Computed values

DFT (LDA) run on tetragonal AlInPAs (space group P4̄m2, No. 115) finished: mean atomic volume = 23.4 A^3/atom
DFT-r2SCAN run on tetragonal Al₃Ru₂Mg (space group P4/mmm, No. 123) finished: mean atomic volume = 14.7 A^3/atom
optPBE-vdW run on trigonal Cd₂OS (space group P3m1, No. 156), under 0.5 GPa finished: mean atomic volume = 21.3 A^3/atom
HSE06+D3(BJ) run on tetragonal Ta₂Se (space group P4/nmm, No. 129) finished: mean atomic volume = 17.3 A^3/atom [lab value: volume = 18.67 Å³/atom (diffraction)]
MS2 run on cubic GaCuPdIr (space group F4̄3m, No. 216), under 10 GPa finished: mean atomic volume = 12.8 A^3/atom
DFT (LDA) run on trigonal Zr₄Si₂CN (space group P3̄m1, No. 164) finished: mean atomic volume = 15.1 A^3/atom
PET-OMat-S (machine-learned potential) run on monoclinic WMoSc₂Mg₂O₈ (space group C2/m, No. 12), under 5 GPa (remark: not the ground state; doubtful: it relaxed to a cell whose proportions differ from the given one's by over 8%) finished: mean atomic volume = 12.1 A^3/atom
DFT-r2SCAN run on monoclinic RuGe₂ (space group C2/m, No. 12), under 15 GPa finished: mean atomic volume = 14.4 A^3/atom
LAK run on hexagonal NiCuTa (space group P6₃/mmc, No. 194) finished: mean atomic volume = 14.0 A^3/atom
MACE-MPA-0 (machine-learned potential) run on As2O3 (space group P31c), at 2.5 GPa finished: mean atomic volume = 15.3 A^3/atom [lab value: As2O3 (P21/c) at ambient pressure: volume = 15.41 Å³/atom (diffraction)]
BEEF-vdW run on Sn2CdO2Cl2 (space group C2/m) finished: mean atomic volume = 24.0 A^3/atom
rev-vdW-DF2 run on cubic Ni₃Mo (space group Pm3̄n, No. 223) finished: mean atomic volume = 11.9 A^3/atom [lab value: Ni3Mo (Pmmn): volume = 11.90 Å³/atom (diffraction)]
DFT-r2SCAN run on orthorhombic Zn₂Hg₂MgS₅ (space group Imm2, No. 44) finished: mean atomic volume = 22.6 A^3/atom
mBEEF run on orthorhombic Mo₂AsP (space group Pmc2₁, No. 26) finished: mean atomic volume = 15.0 A^3/atom
DFT-PBEsol run on monoclinic AlGa₃AsSb₂P (space group Pm, No. 6) finished: mean atomic volume = 24.8 A^3/atom
DFT-HSE06 run on tetragonal PtV (space group P4/nmm, No. 129) finished: mean atomic volume = 14.3 A^3/atom [lab value: PtV (P4/mmm): volume = 14.08 Å³/atom (diffraction)]
optB88-vdW run on NbS2 (space group R-3m) finished: mean atomic volume = 20.2 A^3/atom
r²SCAN-L run on rhombohedral CuIr₂Ba (space group R3m, No. 160), (0001) biaxial strain, ε = -2.4% finished: mean atomic volume = 22.1 A^3/atom
MS0 run on hexagonal AlPtHf (space group P6₃/mmc, No. 194) finished: mean atomic volume = 16.6 A^3/atom
PET-OMat-S (machine-learned potential) run on B19 TiAu (space group Pmma), -3% biaxial strain in the (100) plane finished: mean atomic volume = 16.5 A^3/atom [lab value: unstrained TiAu (Pm-3m): volume = 17.23 Å³/atom (diffraction)]
DFT-HSE06 run on Sc4HfZrIn2 (space group I4/mmm) finished: mean atomic volume = 23.1 A^3/atom
WC run on tetragonal AuAg₂Ti (space group I4/mmm, No. 139) finished: mean atomic volume = 16.5 A^3/atom
r²SCAN-L run on trigonal Al₂Ag₂MgBa (space group P3̄m1, No. 164) finished: mean atomic volume = 24.0 A^3/atom
BEEF-vdW run on hexagonal N (space group P6₃/mmc, No. 194), ε_[112̄0] = +3%, uniaxial finished: mean atomic volume = 22.1 A^3/atom